crystal, space group, system, method, electron affinity [eV], expt.
antimony sulfide, -, 2D form, DFT (PBE), 4.69, -
stishovite (silica), P4₂/mnm, "(110) face, 14.8 Å thick", DFT (PBE), 3.97, "SiO2 (amorphous): electron affinity 0.9 eV (300 K, approximate)"
CdZnSSe, P3m1, "(11-20) surface, 8.2 Å film", hybrid DFT (HSE06), 3.71, -
hexagonal diamond (carbon), -, "(10-10) face, H-terminated 8.7 Å slab", DFT (r2SCAN), 0.47, -
cinnabar-type mercury telluride(10-10) slab, -, 5.5 Å thick, HSE06@PBE, 3.89, HgTe (F-43m): electron affinity 5.5 eV
ordered Sc₀.₈In₀.₂N(110) slab, I4/mmm, 6.8 Å thick, WC, 2.69, -
α-SnSe, Pnma, "sheet, 2 layers", DFT-LDA, 3.86, "SnSe (orthorhombic (GeS-type, Pnma)): electron affinity 4.03 eV ((100) face, photoemission plus optical absorption)"
sinoite (disilicon dinitride oxide), -, "(110) face, 18.8 Å thick", RPBE+D3, 2.77, -
alpha-PbO, P4/nmm, "sheet, 4 layers", revPBE, 2.36, -
ordered Sb₂Se₁.₅Te₁.₅, C2/m, "2D form, 1L", DFT (PBE), 4.29, -
lead tin telluride (PbSn₄Te₅), I4/mmm, "(110) face, 9.7 Å thick", SCAN, 3.90, -
nickel dioxide, -, "neutral Ni-site vacancy (V_Ni) in a sheet, in-plane strain εxx = εyy = -1.5%, 36 atoms per cell", DFT (PBEsol), 7.76, -
Ge2 N4 Si1(010) slab, P2₁/m, 6.1 Å thick, DFT (PBE), 4.86, -
YTaO4, P21, "(100) surface, 5.2 Å film", HSE06@PBE, 3.23, -
Sc2InN3, P-3m1, "(10-10) surface, 8.5 Å film", DFT (PBEsol), 3.49, -
O1 Se1 Zr1(100) slab, P4/nmm, 3.6 Å thick, DFT (PBEsol), 4.40, -